At the PBEsol level, AgTa in No. 129 (+4.5% [110]/[001] shear strain) shows a density of states within about 0.2 eV of the Fermi level of 0.825 states/eV per atom, a mean Fermi velocity of 4.012 10⁵ m/s, an energy relative to the unstrained cell of 9.702 meV/atom and a shear stress of 3.967 GPa.
According to PBEsol, Cr2Se3 in R-3 (+2.25% uniaxial strain along [0001]) has a density of states within about 0.2 eV of the Fermi level of 0.153 states/eV per atom, a largest spin moment on one atom of 2.540 μB, an energy relative to the unstrained cell of 1.796 meV/atom and a uniaxial stress, positive in tension of 1.449 GPa. Experiment gives unstrained Cr2Se3 (R-3) an ordered moment of 2.6 μB (for Cr, 6.5 K, quoted from the magnetic structure study of Adachi et al.).